Calculated properties

Within PET-OMAD-S+D3(BJ) (machine-learned potential), a (11-20)-oriented surface of TiSiC2 [P3m1, trigonal] (8.0-Å-thick slab) is found to have a surface energy per unit area of 2.6 J/m2. Within DFT (PBEsol), β-MoGe2 [I4/mmm] (under +1% of biaxial strain in the (001) plane) is found to have an electronic density of states near the Fermi level (within about 0.4 eV) of 0.249 states/eV per atom. K incorporated on the Ba sublattice (K_Ba) in SnTiSrBaO6 [F-43m, cubic] (1 out of 4) was studied in DFT (r2SCAN), where its theoretical max. energy gap near E_F equals 3.773 eV and its theoretical HOMO-LUMO energy gap ΔE_HL equals 0.000 eV. A neutral Se-on-Te antisite defect (Se_Te) (site 3 of 8) in a sheet of Bi5SbSeTe8 (30-site supercell) was studied in HSEsol, where its theoretical max. energy gap near E_F equals 1.218 eV and its theoretical HOMO-LUMO energy gap ΔE_HL equals 1.218 eV. A neutral Ge-on-Cr antisite defect (Ge_Cr) in a sheet of GeCr2SiSe6 (30-site supercell) was studied in DFT (PBE), where its work function Φ equals 5.0 eV. Within PBE+D3(BJ), WSSe [P-3m1, trigonal] is found to have an electron effective mass of 0.50 mₑ. Within DFT (PBE), SnPbSTe [R3m, rhombohedral] is found to have a ΔH_f of -0.4 eV per atom. A nanosheet of MoSnO5 [P21/m, monoclinic] (2L) was studied in vdW-DF-C09, where its ionization energy equals 8.1 eV. Within rev-vdW-DF2, GdFeO3-type ZrBaS3 is found to have an electron effective mass of 0.28 mₑ. A (100)-oriented surface of ordered CoGe0.5Si0.5 [P21, monoclinic] (13.6-Å-thick slab) was studied in DFT (LDA), where its theoretical band gap equals 0.0 eV. The (11-20) surface of GaAlAs2 [P3m1] (10.0 Å film) was studied in DFT (PBEsol), where its E_vac − E_CBM equals 4.0 eV. SnMgO3 [Cm, monoclinic] was studied in MACE-MPA-0 (machine-learned potential), where its ΔH_f equals -2.1 eV per atom. A (100)-oriented surface of ordered Zr0.5Ti0.5O2 [Pmn21, orthorhombic] (3.9-Å-thick slab) was studied in DFT (PBEsol), where its surface energy per unit area equals 0.4 J/m2. A (010)-oriented film of CoFeB2 (slab thickness of about 8 Å, surface indexed in the ordered cell) was studied in DFT (PBEsol), where its magnetic moment equals 0.4 μB/atom. Within DFT (PBE), PdPtSi2 [Pmn21, orthorhombic] (remark: doubtful: it includes the strain energy of another functional's geometry) is found to have a ΔH_f of -0.6 eV per atom. Within DFT (LDA), Zn incorporated on the Li sublattice (Zn_Li) in AlLiPI [R3m, rhombohedral] (1 out of 7) is found to have a unit-cell edge length a of 4.184 angstrom, a c-axis length of 19.63 angstrom, an average distance from the dopant site to its 3 nearest neighbors of 2.325 angstrom and a relative change in volume per atom of 1.087 %. A nanosheet of CrBr3 was studied in DFT (r2SCAN), where its ionization energy equals 7.0 eV. Within r2SCAN+rVV10, a (010)-oriented surface of GeSiN2O [Cm, monoclinic] (7.5-Å-thick slab) is found to have an ionization energy of 6.7 eV. Within RPBE+D3, a (110)-oriented surface of AlCu [P4/mmm, tetragonal] (4.1-Å-thick slab) (remark: doubtful: it includes the strain energy of another functional's geometry) is found to have a surface energy per unit area of 1.6 J/m2. Within optB88-vdW, a sheet of Fe2PAsSe6 [Cm] (1 layer) (remark: doubtful) is found to have an ionization energy of 5.3 eV. Ti at a substitutional site (Ti_Nb) in body-centered cubic Nb (1 out of 32) was studied in DFT (PBE), where its unit-cell edge length a equals 3.305 angstrom, its average distance from the dopant site to its 8 nearest neighbors equals 2.869 angstrom and its relative change in volume per atom equals -0.194 %. Within PBE+U, VScCaSrO6 [I-4, tetragonal] is found to have a theoretical band gap of 1.9 eV. Within revPBE, a (010)-oriented surface of Sc2YN3 [Immm, orthorhombic] (4.7-Å-thick slab) (remark: doubtful: it includes the strain energy of another functional's geometry) is found to have a surface energy per unit area of 1.0 J/m2. Within r2SCAN+D3(BJ), TaHfS2Te2 [P2/m, monoclinic] is found to have a volume of 25 Å³ per atom. InGaAl4P4As2 [C2] was studied in DFT (PBEsol), where its bulk modulus B_0 equals 78 GPa. Within MEAM (force field), a (110)-oriented surface of CoFe2Mn [P4mm, tetragonal] (8.0-Å-thick slab) is found to have a surface energy per unit area of 2.0 J/m2. CuAl2-type FeZr2 was studied in MACE-MPA-0 (machine-learned potential), where its volume equals 19 Å³ per atom. When it is measured, the volume is 19.01 Å³/atom (diffraction). A neutral Se-on-Te antisite defect (Se_Te) in a sheet of GaInSeTe (36-site supercell) was studied in r2SCAN+rVV10 (remark: doubtful), where its ionization energy equals 5.3 eV. A (11-20)-oriented surface of wurtzite GaAs [P63mc, hexagonal] (10.2-Å-thick slab) was studied in DFT (PBE), where its surface energy per unit area equals 0.5 J/m2. As measured, GaAs (F-43m) has a surface energy of 0.76 J/m² (single crystal, (110) face, double cantilever beam). A (11-20)-oriented surface of trigonal Ti2C [R-3m, rhombohedral] (4.6-Å-thick slab) was studied in DFT (LDA), where its work function Φ equals 3.5 eV. A (010)-oriented surface of MoWGeSi3 [Amm2, orthorhombic] (6.8-Å-thick slab) was studied in DFT (PBEsol), where its work function Φ equals 4.4 eV. The (11-20) surface of PbSbAsO6 [P312] (5.1 Å film) was studied in DFT (LDA), where its ionization energy equals 6.9 eV.